r2SCAN run on H-type La2Si2O7, [010] axis strained uniaxially by +0.75% finished: lattice constant a = 6.814 Å, lattice constant b = 6.927 Å, lattice constant c = 12.50 Å, density = 5.063 g/cm³, mean distance to the nearest neighbour = 1.765 Å, shortest distance from Si to its first shell of neighbours = 1.600 Å; vs experimental value: La2Si2O7 (P-1): a = 6.811, b = 6.866, c = 12.502 Å (single crystal, single-crystal diffraction, on the paper's own axes); unstrained La2Si2O7 (type G (pseudo-orthorhombic, P21/n), P21/c): density 4.61 g/cm³ (powder, 293 K, pycnometer)
PBEsol run on ScTi4Al5 (P4/mmm) (remark: doubtful) finished: density of states within about 0.2 eV of the Fermi level = 0.887 states/eV per atom
sX-LDA run on C4H6I2N2Zn (#63), 2 GPa finished: theoretical band gap = 4.51 eV
TPSS run on Ga2AlNSb2 (#156) finished: density of states within about 0.4 eV of the Fermi level = 0.223 states/eV per atom